First-principles data

| Crystal | Space group | Case | measured | Method | Remark | Result |
|---|---|---|---|---|---|---|
| La4InSbS9 | P4_12_12, no. 92 | with r2SCAN cell and atomic positions | optical gap = 2.07 eV | HSE06 | - | calculated minimum direct energy gap 3.20 eV |
| barium iridate | Pm-3m, no. 221 | - | - | revTPSS | - | E_form -1.5 eV atom⁻¹ |
| chalcopyrite zinc silicon phosphide | - | - | smallest direct gap = 2.96 eV (300 K, electroreflectance) | r2SCAN | - | calculated minimum direct energy gap 1.56 eV |
| Mo5Ge3 | P63/mcm | - | - | BLYP | - | E_form 0.2 eV atom⁻¹ |
| AuTeI | P2_1/c, no. 14 | - | volume = 32.36 Å³/atom (diffraction) | r²SCANh | - | atomic volume 35 Å³/atom |
| LaOs4Sb12 | Im-3 | - | a = 9.308 Å | LDA | - | lattice constant a 9.250 Å |
| alpha-cesium chloride | - | geometry optimized at the r²SCAN+rVV10 level | band gap = 8.3 eV | QSGW with the vertex | - | calculated bandgap 8.6 eV |
| sillenite-type Bi12TiO20 | - | - | volume = 16.09 Å³/atom (293 K, diffraction) | vdW-DF2 | - | atomic volume 18 Å³/atom |
| γ-cesium lead triiodide | - | - | a = 10.455, b = 4.801, c = 17.773 Å (powder X-ray diffraction, on the paper's own axes) | optB86b-vdW | - | lattice constant a 9.137 Å; length of lattice vector b 12.490 Å; unit-cell edge length c 8.150 Å |
| orthorhombic germanium disulfide | Fdd2, no. 43 | - | volume = 24.82 Å³/atom (diffraction) | BLYP | it relaxed far from the starting structure | atomic volume 32 Å³/atom |
| zinc-blende ZnS | F-43m, no. 216 | with r2SCAN cell and atomic positions | band gap = 3.68 eV (zinc blende, direct, bulk) | r²SCAN with independent particles and G0W0's gap, where absorption reaches 1 per μm | - | calculated Eg^opt 3.75 eV |
| natalyite (NaVSi2O6) | - | - | volume = 10.70 Å³/atom (diffraction) | PBE0 | - | atomic volume 11 Å³/atom |